DFT results

As measured, unstrained NaBr (Fm-3m) has a volume of 26.64 Å³/atom (diffraction). We ran DFT-r2SCAN on rock-salt sodium bromide (+1% [110] uniaxial strain) and found that its mean atomic volume is 26.2 Å³/atom.
We ran DFT-HSE06 on LaScCS [R3m] and found that its mean atomic volume is 19.1 Å³/atom.
When Be2SnSiAs4 [I-4] is calculated with DFT-PBEsol, the mean atomic volume is 20.3 Å³/atom.
When AZTS (Ag2ZnSnS4) [I-42m] is calculated with DFT-HSE06, the mean atomic volume is 23.2 Å³/atom.
When HfSnPtSe6 [R3] is calculated with vdW-DF3-opt2, the mean atomic volume is 24.5 Å³/atom.
In experiments on unstrained TiB2 (P6/mmm), the volume is 8.59 Å³/atom (diffraction). We ran DFT-PBEsol on hexagonal titanium diboride (+1.2% biaxial strain parallel to (10-10)) and found that its mean atomic volume is 8.5 Å³/atom.
We ran DFT (LDA) on Ag2MgGeSe2Te2 [C2] and found that its mean atomic volume is 27.3 Å³/atom.
When CsRbZn2I6 [Cm] is calculated with DFT-r2SCAN, the mean atomic volume is 44.7 Å³/atom.
When CsCdTlCl6 [P312] (-1.5% biaxial strain parallel to (0001)) is calculated with DFT-r2SCAN, the mean atomic volume is 34.6 Å³/atom.
We ran DFT-r2SCAN on CaCu2C2 [Fddd] and found that its mean atomic volume is 12.4 Å³/atom.
We ran DFT-r2SCAN on Al5N2P3 [R3m] and found that its mean atomic volume is 16.1 Å³/atom.
As measured, SbTaO4 (Pnna) has a volume of 13.37 Å³/atom (diffraction). We ran DFT-HSE06 on SbTaO4 [I4_1/a] and found that its mean atomic volume is 12.7 Å³/atom.